{"formula": "Li₂TaPO₆", "sg": "R3̄", "xc": "MACE-MPA-0+D3(BJ) (machine-learned potential)", "elastic stiffness constant C44 [GPa]": 149.3}
{"formula": "YNi2Si2", "sg": "I4/mmm", "xc": "revPBE", "average DOS within approximately ±0.2 eV of the Fermi level [states/eV per atom]": 0.614}
{"formula": "Mo6Co7", "sg": "R-3m", "case": "-0.8% biaxial strain in the (0001) plane", "experiment": "unstrained Mo6Co7 (R-3m): volume = 12.90 Å³/atom (diffraction)", "xc": "SevenNet-l3i5 (machine-learned potential)", "volume per atom [Å^3/atom]": 12.6}
{"formula": "HfVS₄", "case": "2D sheet, +2% biaxial strain in its plane", "xc": "PBEsol", "WF [eV]": 5.90}